{"compound": "CdZnI4", "space_group": "P-43n", "method": "r2SCAN", "calculated band gap [eV]": 3.41}
{"compound": "PdGe₂O₆", "space_group": "P3̄1m", "method": "r2SCAN", "calculated band gap [eV]": 0.58}
{"compound": "ReTcSe2S2", "space_group": "P-1", "method": "HSE06", "calculated band gap [eV]": 0.74}
{"compound": "ScAu4", "space_group": "I4/m", "method": "r2SCAN", "calculated band gap [eV]": 0.00}
{"compound": "Sr₃V₃Mo₄S₁₄F₃", "space_group": "P6̄", "method": "HSE06", "calculated band gap [eV]": 1.56}
{"compound": "CrTaO4", "space_group": "Imma", "method": "r2SCAN+U", "calculated band gap [eV]": 1.86, "measured": "CrTaO4 (alloy, P42/mnm): band gap = 2.82 eV (UV-vis diffuse reflectance)"}
{"compound": "Dy3BeZrS7", "space_group": "P63", "method": "r2SCAN+rVV10", "remark": "4f levels left out", "calculated band gap [eV]": 0.00}
{"compound": "AgCuZnSiTe4", "space_group": "I-4", "method": "r2SCAN+rVV10", "calculated band gap [eV]": 1.10}
{"compound": "LiMg11HgAu5Al6O24", "space_group": "P-1", "method": "HSE06", "calculated band gap [eV]": 2.46}
{"compound": "MgPo", "space_group": "F4̄3m", "method": "HSE06", "calculated band gap [eV]": 1.83}
{"compound": "RbNbTe₂", "space_group": "P6₃/mmc", "method": "HSE06", "calculated band gap [eV]": 1.01}
{"compound": "Bi2SnS4", "space_group": "P63mc", "method": "r2SCAN+rVV10", "calculated band gap [eV]": 0.85, "measured": "Bi2SnS4 (hexagonal): band gap = 0.54 eV"}
{"compound": "La3In2Ga3O12", "space_group": "Ia-3d", "method": "HSE06", "calculated band gap [eV]": 4.57}
{"compound": "BaAl₄Se₇", "space_group": "Pc", "method": "HSEsol", "calculated band gap [eV]": 3.36}
{"compound": "Ba₂Pd₃O₈", "space_group": "R3̄m", "method": "r2SCAN", "calculated band gap [eV]": 0.43}
{"compound": "Ge₁₃Se₃", "space_group": "Pmma", "method": "HSE06", "calculated band gap [eV]": 0.28}